B2 VRu [Pm-3m], +2% biaxial strain in the (001) plane
functional: DFT-LDA
volume: 13.0 Å^3/atom
expt.: unstrained VRu (Pm-3m): volume = 13.50 Å³/atom (diffraction)

ZrTaSi$_{4}$ [Pmma]
functional: DFT-LDA
volume: 15.3 Å^3/atom

InVSe$_{4}$ [P2$_{1}$/c], magnetic ordering: ferromagnetic
functional: DFT (PBEsol)
volume: 21.0 Å^3/atom

ordered Ga$_{0.75}$Al$_{0.25}$Sb [Amm2], uniaxially strained by +1% along [010]
functional: DFT-LDA
volume: 28.2 Å^3/atom

LiAuCu [Imma]
functional: LAK
volume: 17.0 Å^3/atom

HfWO5 [Pmn21], at 8 GPa
functional: TPSS
volume: 13.9 Å^3/atom

Ga2Al2P3As [Amm2], +1.2% uniaxial strain along [010]
functional: DFT-LDA
volume: 20.6 Å^3/atom

MnPS$_{3}$ [C2/m], -0.8% isotropic strain within the (001) plane
functional: rev-vdW-DF2
volume: 19.7 Å^3/atom

ordered Sn$_{0.25}$Ge$_{0.75}$ [P3m1], uniaxially strained by -1.2% along [0001]
functional: GFN1-xTB (tight binding)
volume: 26.1 Å^3/atom

Ba$_{2}$YPaO$_{6}$ [Fm$\bar{3}$m], at 2.5 GPa
functional: PET-MAD-S 1.6 (machine-learned potential)
volume: 16.7 Å^3/atom

BaCaW$_{2}$O$_{8}$ [I$\bar{4}$], -0.5% isotropic strain within the (001) plane
functional: DFT (PBEsol)
volume: 14.6 Å^3/atom

TiCrC$_{2}$ [R$\bar{3}$m], uniaxially strained by -3.6% along [0001]
functional: PET-OMat-S (machine-learned potential)
volume: 9.1 Å^3/atom

Mn$_{4}$S$_{2}$TeSe [P$\bar{6}$m2]
functional: MACE-MPA-0 (machine-learned potential)
remark: not the ground state
volume: 19.3 Å^3/atom

RuCoNi$_{2}$Si$_{8}$ [P4mm], -1% isotropic strain within the (001) plane
functional: DFT (PBE)
volume: 13.5 Å^3/atom

ordered Sn$_{0.3125}$Ge$_{0.6875}$ [P3m1], at 2 GPa
functional: revPBE+D3(BJ)
volume: 25.5 Å^3/atom

HfTe$_{2}$ [Pa$\bar{3}$]
functional: r²SCAN+rVV10
volume: 29.5 Å^3/atom

NiAg$_{2}$Al$_{3}$ [P4/mmm], +0.75% isotropic strain within the (001) plane
functional: DFT (PBE)
volume: 15.1 Å^3/atom

ZrTi$_{2}$N$_{3}$ [Immm], +0.5% isotropic strain within the (010) plane
functional: PET-OMat-S (machine-learned potential)
volume: 10.6 Å^3/atom

VMoN$_{2}$ [P$\bar{3}$m1]
functional: PET-OMat-S (machine-learned potential)
volume: 9.4 Å^3/atom

MgCd$_{2}$Zn$_{3}$O$_{6}$ [C222], -1% isotropic strain within the (010) plane
functional: PET-MAD-S 1.6 (machine-learned potential)
volume: 13.1 Å^3/atom

ordered CdS$_{0.6}$Se$_{0.4}$ [R3m]
functional: Stillinger-Weber (force field)
volume: 25.9 Å^3/atom

Hf$_{2}$Si$_{2}$SO$_{7}$ [Cm]
functional: SevenNet-l3i5 (machine-learned potential)
volume: 12.6 Å^3/atom

HfTi2TaO8 [Pmmm]
functional: DFT (PBE)
volume: 11.6 Å^3/atom

LaScAl$_{2}$O$_{6}$ [P4/mmm]
functional: RPBE
volume: 10.6 Å^3/atom

rocksalt EuS
functional: PET-OMat-S (machine-learned potential)
volume: 25.3 Å^3/atom
expt.: volume = 26.58 Å³/atom (diffraction)

ordered ZrS$_{1.5}$Te$_{0.5}$ [Pmn2$_{1}$], -1% isotropic strain within the (010) plane
functional: rev-vdW-DF2
volume: 24.2 Å^3/atom

Ba$_{2}$TiPbO$_{6}$ [P4/mmm], at 10 GPa
functional: SevenNet-0 (machine-learned potential)
volume: 13.8 Å^3/atom

YGe$_{3}$ [Cmcm], -2% isotropic strain within the (001) plane
functional: r2SCAN meta-GGA
volume: 20.1 Å^3/atom

BaPbSn$_{2}$O$_{6}$ [Pmm2]
functional: CHGNet 0.3.0 (machine-learned potential)
volume: 14.5 Å^3/atom

Mn$_{6}$InSb [P$\bar{6}$m2], AFM, alternating (0001) planes
functional: DFT (PBE)
volume: 14.0 Å^3/atom

ordered HgSe$_{0.75}$Te$_{0.25}$ [P3m1]
functional: r²SCAN+D3(BJ)-ATM
volume: 30.6 Å^3/atom

InC [Fm$\bar{3}$m]
functional: SevenNet-l3i5 (machine-learned potential)
volume: 14.2 Å^3/atom